With r²SCAN, we obtain for rhombohedral barium carbide (BaC₂) (R3̄m, rhombohedral) a V/N of 20 Å³/atom.

With r²SCAN, we obtain for tetragonal Cu₂PbGeS₄ (I4̄, tetragonal) (biaxially strained by +2.4% in the (001) plane) a V/N of 22 Å³/atom.

Calculations on monoclinic aluminum niobate (AlNbO₄) (P2₁, monoclinic) with MACE-MPA-0 (machine-learned potential) yield a V/N of 10 Å³/atom.

As measured, Pd (Fm-3m) has a volume of 14.75 Å³/atom (diffraction). With PET-MAD-S 1.6 (machine-learned potential), we obtain for fcc palladium a V/N of 15 Å³/atom.

With optB88-vdW, we obtain for tetragonal strontium aluminum niobate (Sr₂AlNbO₆) (P4/mmm, tetragonal) a V/N of 12 Å³/atom.

When PbTiO3 (P4mm) is measured, the volume is 12.66 Å³/atom (90 K, diffraction). Calculations on cubic PbTiO3 (Pm-3m) (started as Pmmm) with BLYP yield a V/N of 13 Å³/atom.

With LDA, we obtain for orthorhombic ordered Sn₀.₅Ge₀.₅Se (Cmc2₁, orthorhombic) a V/N of 24 Å³/atom.

Calculations on tetragonal Ba₂BiNbO₆ (P4/mmm, tetragonal) (under 7.5 GPa pressure) with GGA-PBEsol yield a V/N of 15 Å³/atom.